Ni6PtRu in No. 25
functional: PET-OMat-S (machine-learned potential)
shear modulus (Hill average): 75.71 GPa
Young's modulus (Hill average): 201.5 GPa

MnCl2 in No. 12, biaxially strained by -1.2% in the (001) plane
functional: rev-vdW-DF2
volume: 21.9 Å³ per atom

Cd4Te3Se in No. 215
functional: DFT-PBE
lattice constant a: 6.515 Å
density: 5.472 g/cm³
mean distance to the nearest neighbour: 2.774 Å
shortest distance from Se to its first shell of neighbours: 2.725 Å
longest distance from Se to its first shell of neighbours: 2.725 Å

V2TiNbSi4 in No. 47, (010) biaxial strain, ε_∥ = +2%, ε_⊥ = 0
functional: DFT-PBEsol
density of states within about 0.2 eV of the Fermi level: 0.730 states/eV per atom
mean in-plane stress, positive in tension: 8.295 GPa

PbGe9 in No. 44, -4.5% uniaxial deformation along [100], cell otherwise fixed
functional: GFN1-xTB (tight binding)
theoretical band gap: 0.00 eV

ReSSe in P63mc
functional: DFT (LDA)
density of states within about 0.2 eV of the Fermi level: 0.689 states/eV per atom

W3V2N5 in No. 187, +2.4% uniaxial deformation along [0001], cell otherwise fixed
functional: DFT-PBE
theoretical band gap: 0.00 eV

GaN
functional: DFT-r2SCAN
remark: without LO-TO splitting
highest zone-center phonon: 697 cm⁻¹
experiment: highest zone-centre phonon = 692 cm⁻¹ (300 K, inelastic x-ray scattering)